DFT results

rock-salt HfN (space group Fm-3m) by rev-vdW-DF2 → average DOS within approximately ±0.2 eV of the Fermi level 0.308 states/eV per atom, mean magnitude of the group velocity on the Fermi surface 10.76 10⁵ m/s, direction-averaged Drude plasma frequency 9.213 eV, (ρλ)_avg over directions 6.576 10⁻¹⁶ Ω m² [measured: HfN (Fm-3m): plasma energy 8.01 eV (film, 295 K, Drude-Lorentz fit to published optical spectra)]
InAlP2 (space group P-4m2), +0.8% biaxial strain in the (100) plane by PBE → electron band mass 0.32 m0